compound	symmetry	functional	result	measured
orthorhombic AgMg<sub>2</sub>GaTe<sub>4</sub>	Pmn2<sub>1</sub>	r²SCAN+rVV10	theoretical density 4.80 g/cm3; energy relative to competing phases 17 meV per atom; cohesive energy 3.13 eV/atom	-
Y4N3	R-3m	r2SCAN meta-GGA	ΔE<sub>f</sub> -1.7 eV/atom	-
LaMgGa	P-62m	r²SCAN+rVV10	modulus of elasticity in shear 38 GPa; elastic modulus 92 GPa	-
tetragonal SrCrF<sub>4</sub>	I4/mcm	r²SCAN+U	V/N 15 Å3/atom	volume 14.64 Å³/atom (diffraction)